Calculated properties

[MACE-MPA-0 (machine-learned potential)] V5B2Si in I4/mcm, +1% uniaxial strain along [001]: cell volume per atom = 11 A^3/atom [experiment: unstrained V5B2Si (I4/mcm): volume = 11.38 Å³/atom (diffraction)]
[HSE06 hybrid DFT] CsH2PO4 in P21/m, -4.5% uniaxial strain along [001], other dimensions held: theoretical Eg^dir = 7.438 eV
[DFT-LDA] AgCuCr2O4 in C2/m: formation enthalpy = -1.6 eV atom⁻¹
[PET-MAD-S 1.6 (machine-learned potential)] Sc3La in Fm-3m: bulk modulus K = 40 GPa
[SCAN] AlSb in F-43m, (001) biaxial strain, ε∥ = +3%, ε⊥ = 0 (remark: without LO-TO splitting): ω_max(Γ) = 299 cm-1 [experiment: unstrained AlSb (F-43m): highest zone-centre phonon = 319 cm⁻¹ (infrared reststrahlen reflectivity)]
[r2SCAN meta-GGA] Cu3Ni in I4/mmm, -2% uniaxial strain along [100]: mean magnitude of the group velocity on the Fermi surface = 5.872 10⁵ m/s, strain-induced change in total energy = 1.308 meV per atom, uniaxial stress (tension positive) = -1.744 GPa
[r2SCAN meta-GGA] In5GaN6 in Cm (remark: doubtful: it includes the strain energy of another functional's geometry): formation enthalpy = -0.2 eV atom⁻¹
[revPBE] ThCr2Si2-type BaPd2As2 in I4/mmm: D(E) averaged from about 0.2 eV below to about 0.2 eV above EF = 0.461 states/eV per atom
[rigid-ion Morse (force field)] rutile GeO2 in P42/mnm: cell volume per atom = 9 A^3/atom [experiment: volume = 9.26 Å³/atom (diffraction)]
[DFT (PBEsol)] Ti3Pd in Pm-3m (remark: doubtful): Fermi-level density of states = 1.534 states/eV per atom, mean magnitude of the group velocity on the Fermi surface = 2.313 10⁵ m/s
[PET-OMAD-S (machine-learned potential)] Na2O in Pnma, +1% uniaxial strain along [100]: cell volume per atom = 13 A^3/atom [experiment: unstrained Na2O (Fm-3m): volume = 14.25 Å³/atom (diffraction)]
[SevenNet-l3i5 (machine-learned potential)] InGaO3 in R3c: formation enthalpy = -1.7 eV atom⁻¹